Simulation summary

[DFT-PBEsol] AlCuHg2Te4 in I-42m: Hill shear modulus = 18.34 GPa, E_VRH = 48.90 GPa, second-order elastic constant C11 = 63.85 GPa, second-order elastic constant C12 = 41.03 GPa, second-order elastic constant C13 = 41.48 GPa, second-order elastic constant C33 = 63.76 GPa
[DFT-PBEsol] alpha-Al4C4Si, +0.75% biaxial strain parallel to (0001): strain energy Es = 1.810 meV/atom, mean in-plane stress σ∥ (positive = tensile) = 3.395 GPa
[PBEsol on HSE06 bands with spin–orbit coupling] Ga2SSe in R3m: electron mobility (directional average, 300 K) = 102.4 cm² V⁻¹ s⁻¹, electron mobility perpendicular to the c axis at 300 K = 101.4 cm² V⁻¹ s⁻¹, μe along c at 300 K = 104.3 cm² V⁻¹ s⁻¹, 300 K hole mobility μp, avg. over crystal directions = 79.39 cm² V⁻¹ s⁻¹, μh (⊥ c, 300 K) = 27.42 cm² V⁻¹ s⁻¹, hole mobility along the c axis at 300 K = 183.3 cm² V⁻¹ s⁻¹ [experimental value: Ga2SSe (alloy, P63/mmc): electron mobility 80 cm²/(V s) (1.5e+12 carriers per cm³, 295 K, Hall mobility, Hall effect)]
[DFT-r2SCAN] CdMgSe2 in P-4m2, +1.5% biaxial strain parallel to (100): strain energy Es = 3.066 meV/atom, mean in-plane stress σ∥ (positive = tensile) = 1.191 GPa
[SevenNet-l3i5 (machine-learned potential)] C5Si3Ta2 in P3m1, uniaxial strain ε = -1.5% along [0001] (remark: without LO-TO splitting): highest phonon wavenumber at q = 0 (without LO–TO splitting) = 863 1/cm
[DFT-r2SCAN] Ga2PN in P-4m2: D_calc = 4.957 g/cm³, ⟨dNN⟩ = 2.103 Å, cell parameter a = 3.530 Å, lattice parameter c = 4.959 Å, mean bond length between the N site and its 4 nearest neighbours = 2.043 Å
[DFT-PBEsol] Ag2S2Sr in I41/amd, uniaxial strain ε = +1% along [110] (remark: without LO-TO splitting): highest phonon wavenumber at q = 0 (without LO–TO splitting) = 350 1/cm
[DFT-r2SCAN] BaIrNiCu in R3m, +1.6% biaxial strain in the (0001) plane: wavenumber of the lowest-lying optical phonon at the Brillouin zone centre (negative if imaginary) = 44.41 1/cm
[optB86b-vdW] PPdTi in P-62m, using the ScPdP cell parameters: DOS within ~0.2 eV of EF = 0.966 states/eV per atom
[optB88-vdW] PdPtZr2 in Cmmm: DOS within ~0.2 eV of EF = 1.058 states/eV per atom, avg. Fermi velocity vF = 4.424 10⁵ m/s
[r2SCAN+rVV10] TiNi2Si2 in I4/mmm: average volume per atom = 13 Å³ per atom
[DFT-PBEsol] Cu2Si in P-62m (remark: without LO-TO splitting): highest phonon wavenumber at q = 0 (without LO–TO splitting) = 336 1/cm
[SevenNet-l3i5 (machine-learned potential)] HfNiRu2Zr2 in I4mm: bulk modulus K = 174 GPa
[OFR2] Mo4NbZr in P-3m1: average volume per atom = 17 Å³ per atom
[MS2] BaBiCdF in P4/nmm (remark: doubtful: it includes the strain energy of another functional's geometry): heat of formation = -1.7 eV atom⁻¹
[evGW0@r2SCAN] BeMg4S4Te in R3m: calculated band gap = 2.8 eV
[DFT-HSE06] PtNi2Ga3 in P4/mmm (remark: without LO-TO splitting): highest phonon wavenumber at q = 0 (without LO–TO splitting) = 212 1/cm
[r2SCAN+SOC] Br4Rb2Te in I4/mmm: average volume per atom = 40 Å³ per atom
[DFT-HSE06] TiIrCoAl in F-43m, at 16 GPa: DOS within ~0.2 eV of EF = 0.194 states/eV per atom, spin polarization near the Fermi level = 100 %, largest single-site spin moment (m_max) = 1.509 Bohr magnetons
[PET-OMAD-S (machine-learned potential)] Ag4CaSb2 in R-3m: average volume per atom = 21 Å³ per atom
[DFT-PBEsol] La4N3 in Pm-3m: DOS within ~0.2 eV of EF = 0.374 states/eV per atom, Hill shear modulus = 60.15 GPa, E_VRH = 152.2 GPa, second-order elastic constant C11 = 206.5 GPa, second-order elastic constant C12 = 58.84 GPa, second-order elastic constant C44 = 52.43 GPa
[DD-RSH-CAM] foordite (Nb2O6Sn), uniaxial strain ε = -2.4% along [100]: calculated band gap = 2.8 eV [experimental value: unstrained Nb2O6Sn (C2/c): optical gap 2.33 eV (roughly, with about 2.45 eV in most powders from a flux, at an unstated temperature, by diffuse reflectance)]
[HSE12s] InN, [1-100], [0001] shear strain component = +4.5%: calculated band gap = 0.7 eV [experimental value: unstrained InN (wurtzite, P63mc): band gap 0.7 eV (298 K, approximate)]
[DFT-HSE06] PdAl4Si in P4/mmm: average volume per atom = 17 Å³ per atom
[vdW-DF-C09] P4SSc4Zn in R3m (remark: doubtful: it includes the strain energy of another functional's geometry): heat of formation = -0.9 eV atom⁻¹
[r2SCAN+D3(BJ)+SOC] S2Se4TiZr2 in P3m1 (remark: doubtful: the gap is so narrow that the bands may be crossed or inverted): calculated minimum direct band gap = 0.168 eV
[DFT-r2SCAN] Co2W in Cmcm: D_calc = 14.07 g/cm³, ⟨dNN⟩ = 2.497 Å, cell parameter a = 3.566 Å, b = 11.08 Å, lattice parameter c = 3.606 Å, mean bond length between the Co site and its 12 nearest neighbours = 2.556 Å
[DFT-HSE06] 6H-SZn: calculated band gap = 3.3 eV [experimental value: band gap 3.84 eV (6H)]
[DFT (LDA)] Al2P2Sr in P63/mmc (remark: doubtful: the gap is so narrow that the bands may be crossed or inverted): calculated band gap = 0.1 eV
[DFT-HSE06] MgBe5S2Te4 in P3m1, +3% uniaxial strain along [0001] (remark: without LO-TO splitting): highest phonon wavenumber at q = 0 (without LO–TO splitting) = 589 1/cm
[PET-OMAD-S (machine-learned potential)] BaCaGa4O8 in Imm2, pressurized to 15 GPa: average volume per atom = 12 Å³ per atom [experimental value: BaCaGa4O8 (Imm2) at ambient pressure: volume 14.01 Å³/atom (293 K, diffraction)]
[PET-OMAD-S (machine-learned potential)] LaZnGe in P4/nmm: wavenumber of the lowest-lying optical phonon at the Brillouin zone centre (negative if imaginary) = 60.60 1/cm